Computed values

| Formula | Symmetry | Functional | Atomic volume [Å3/atom] | expt. |
|---|---|---|---|---|
| GaCd2AgTe4 | Pm, monoclinic | LDA+U | 31.3 | - |
| CsO3Cl | R3m, rhombohedral | r²SCAN | 19.4 | volume = 19.67 Å³/atom (298 K, diffraction) |